Q: What does BLYP give for the ordered Ni$_2$Ge$_{0.5}$Si$_{0.5}$(1 0 0) surface (space group Pmn2$_1$, no. 31) (d$_{slab}$ = 7.5 Å)?
A: The average DOS within approximately ±0.2 eV of the Fermi level is 0.655 states/eV per atom.

Task: estimate the r2SCAN result for the GaB$_4$As$_5$(1 0 0) surface (space group Imm2, no. 44) (d$_{slab}$ = 3.5 Å).
Answer: ionization potential (IP) 5.63 eV

Task: estimate the PBEsol result for Co$_2$Al$_3$ (space group I4/mmm, no. 139).
Answer: enthalpy of formation -0.49 eV/atom

Task: estimate the PBEsol result for neutral germanium on the silicon site (site 2 of 4) in Ge$_5$Si$_7$ (space group P$\bar{4}$m2, no. 115) (48-atom simulation cell, Ge-rich chemical potentials).
Answer: ΔE$_f$ 0.02 eV

Task: estimate the HSE12 result for a neutral zinc-site vacancy (site 1 of 2) in MgAgZn$_2$ (space group I$\bar{4}$m2, no. 119) (32-atom host supercell) (remark: doubtful).
Answer: average DOS within approximately ±0.4 eV of the Fermi level 0.206 states/eV per atom

Q: What does DSH give for ordered Ga$_{0.4}$Al$_{0.6}$P (space group I$\bar{4}$m2, no. 119)?
A: The theoretical largest energy gap near the Fermi level is 2.605 eV and the theoretical gap between the highest occupied and lowest unoccupied levels is 2.605 eV.

Q: What does HSE06 give for CoAgCu$_5$ (space group P1, no. 1)?
A: The average DOS within approximately ±0.4 eV of the Fermi level is 0.244 states/eV per atom and the maximum spin magnetic moment on a single atom is 2.018 Bohr magnetons.

Q: What does r2SCAN give for the CaRhSi(1 0 0) surface (space group P4/nmm, no. 129) (d$_{slab}$ = 4.1 Å)?
A: The average DOS within approximately ±0.2 eV of the Fermi level is 0.882 states/eV per atom.

Q: What does HSE06 give for Pd$_4$PtAg$_3$ (space group Pm, no. 6)?
A: The theoretical energy band gap is 0.00 eV.

Task: estimate the r2SCAN+D3(BJ) result for a neutral platinum-site vacancy (4-fold site) in Ca$_2$Pt$_3$PdAl$_4$ (space group P$\bar{4}$m2, no. 115) (40-atom host supercell).
Answer: average DOS within approximately ±0.4 eV of the Fermi level 0.434 states/eV per atom

Q: What does r2SCAN give for a (001) film of Sr3AgIn (about 11 Å thick ({110} on the underlying tetragonal axes), with Ga for the outermost In) (remark: doubtful)?
A: The average DOS within approximately ±0.2 eV of the Fermi level is 0.899 states/eV per atom.

Q: What does r2SCAN give for ordered TlBr$_{0.6}$I$_{0.4}$ (space group C2/m, no. 12)?
A: The a-axis lattice constant is 17.25 angstrom, the lattice constant b is 4.713 angstrom and the lattice parameter c is 12.22 angstrom.

Task: estimate the r2SCAN+SOC result for the (101) surface of Rh5Pd (space group P4/mmm) (10.4 Å film) (remark: doubtful: it includes the strain energy of another functional's geometry).
Answer: surface energy 2.37 J/m²

Task: estimate the HSE03 result for the Co$_2$Pt(1 0 0) surface (space group Pnma, no. 62) (d$_{slab}$ = 5.1 Å) (remark: doubtful: it includes the strain energy of another functional's geometry).
Answer: surface energy 1.91 J/m²

Q: What does r2SCAN give for RhCo$_3$Al$_4$ (space group P4/mmm, no. 123)?
A: The a-axis lattice constant is 2.868 angstrom and the lattice parameter c is 11.43 angstrom.

Q: What does PBEsol give for Co substituting for Cu in Sc4Rh2AuCu (space group R-3m) (1 in 4)?
A: The substitution energy is -0.10 eV.

Q: What does PBEsol give for K4Ca4As3P (space group I4mm)?
A: The enthalpy of formation is -0.84 eV/atom.

Task: estimate the r2SCAN+rVV10 result for MnFeBr$_4$ (space group R$\bar{3}$m, no. 166) (remark: doubtful: the run may have ended in a false, metastable or unconverged electronic or spin state).
Answer: average DOS within approximately ±0.4 eV of the Fermi level 0.374 states/eV per atom

Task: estimate the HSE06 result for the Mn$_6$Rh$_5$Pd(0 1 0) surface (space group Cmmm, no. 65) (d$_{slab}$ = 19.1 Å) (remark: doubtful: it includes the strain energy of another functional's geometry).
Answer: surface energy 1.83 J/m²

Q: What does r2SCAN give for Hf3Zr3P2As2 (space group Cm)?
A: The average volume per atom is 19.8 Å³/atom.

Task: estimate the PBEsol result for a nickel-on-cobalt substitution in CoPtPdCu (space group P4mm, no. 99) (1/8 substitution).
Answer: average DOS within approximately ±0.4 eV of the Fermi level 0.906 states/eV per atom, spin polarization near the Fermi level -47.01 % and maximum spin magnetic moment on a single atom 1.996 Bohr magnetons

Q: What does rev-vdW-DF2 give for the Sr$_2$CaBN$_3$(1 1 0) surface (space group P4/mmm, no. 123) (d$_{slab}$ = 5.2 Å) (remark: doubtful: it includes the strain energy of another functional's geometry)?
A: The surface energy is 0.65 J/m².

Q: What does PET-MAD-S 1.6 (machine-learned potential) give for the Cs$_5$F$_4$Cl(1 0 0) surface (space group C2/m, no. 12) (d$_{slab}$ = 12.5 Å)?
A: The surface energy is 0.22 J/m².

Task: estimate the HISS result for Mg$_3$Rh$_2$PdIn$_3$ (space group P$\bar{6}$2m, no. 189).
Answer: average DOS within approximately ±0.4 eV of the Fermi level 0.329 states/eV per atom

Task: estimate the PBEsol result for a neutral nitrogen-site vacancy in Zr$_6$NO$_2$ (space group Pnnm, no. 58) (vs. pure elements, 36 atoms/cell).
Answer: ΔE$_f$ 3.94 eV

Measurements on ErTiGe (P4/nmm) find a saturation moment per atom of 2.767 μB (polycrystal, in a saturating field, 2 K, magnetisation isotherm up to 7 T).
Q: What does v2-sregTM give for ErTiGe (space group P4/nmm, no. 129)?
A: The total magnetic moment per atom is 1.03 μ_B/atom.

Q: What does HSEsol give for HfZn$_3$Al$_3$ (space group R$\bar{3}$m, no. 166)?
A: The average volume per atom is 17.8 Å³/atom.

Task: estimate the PBEsol result for an iron-on-nickel substitution in MgCeNi$_4$ (space group F$\bar{4}$3m, no. 216) (1/32 substitution).
Answer: a-axis lattice constant 6.931 angstrom, avg. dopant–NN distance (6 neighbors) 2.430 angstrom and relative variation of the volume per atom 0.233 %

Experimentally, AgCl (Fm-3m) has an electron affinity of 3 eV.
Q: What does HSE06 give for the AgCl(11$\bar{2}$0) surface (space group R3m, no. 160) (d$_{slab}$ = 4.2 Å)?
A: The electron affinity is 3.61 eV.

Task: estimate the PET-MAD-S 1.6 (machine-learned potential) result for RbGaPH (space group P3m1, no. 156).
Answer: average volume per atom 21.1 Å³/atom

Task: estimate the rVV10 result for a 2D slab of NbSn$_2$S$_6$ (space group C2/m, no. 12) (2-layer slab).
Answer: electron work function 5.89 eV

Task: estimate the HISS result for a (11$\bar{2}$0) thin film of CaLa$_2$Ir (film thickness ~8 Å, plane indexed on the ordered lattice, Y replacing the outermost Ca atoms).
Answer: theoretical energy band gap 0.00 eV